Within DFT-PBEsol, IrCu3 (Cmmm) is found to have a volume of 12.5 Å³/atom. VSiC₂ (P3m1) (under biaxial strain of -1.6% in the (0001) plane) was studied in DFT-PBEsol, where its volume equals 10.6 Å³/atom. Within PBE+U, MnHgCuO₄ (Cmcm) is found to have a volume of 13.7 Å³/atom. Sn₆SiO₈ (P6₃mc) (+1% [0001] uniaxial strain) was studied in PET-OMat-S (machine-learned potential), where its volume equals 19.1 Å³/atom. Measurements on unstrained Sn6SiO8 (P63mc) find a volume of 18.77 Å³/atom (diffraction). Within SevenNet-l3i5 (machine-learned potential), In3Hg5O4 (C2/m) (at 5 GPa) is found to have a volume of 18.6 Å³/atom. SnHfSrPbO₆ (Pmmm) was studied in DFT-PBE, where its volume equals 14.1 Å³/atom. ZrGeSi2O8 (Pm) was studied in rigid-ion Morse (force field), where its volume equals 9.7 Å³/atom. Within rev-vdW-DF2, ordered SnS₀.₆Se₁.₄ (P3m1) (under biaxial strain of -1.5% in the (0001) plane) is found to have a volume of 24.9 Å³/atom.